First-principles data

Crystal  Space group  Case  lab value  Theory  Remark  Result
tetragonal BaTiO₃  P4mm  +0.8% biaxial strain in the (100) plane  unstrained BaTiO3 (P4mm): volume 12.81 Å³/atom (298 K, diffraction)  PBE+U  -  average volume per atom 13.6 Å³ per atom
LuAuSn  P63mc  at 3 GPa  -  GGA-PBEsol  -  calculated energy band gap 0.00 eV
Cd₂ZnSeTe₂  Imm2  +3% biaxial strain in the (100) plane, other dimensions held  -  SevenNet-0 (machine-learned potential)  -  strain energy per atom 14.80 meV per atom; avg. in-plane stress (+ = tension) 2.343 GPa
GaSbP₂  P4̄m2  -  -  GGA-PBE  doubtful: the cell is unstable against strain in DFT  C11 65.68 GPa; C12 28.75 GPa; C13 46.11 GPa; C33 107.0 GPa; C44 -64.02 GPa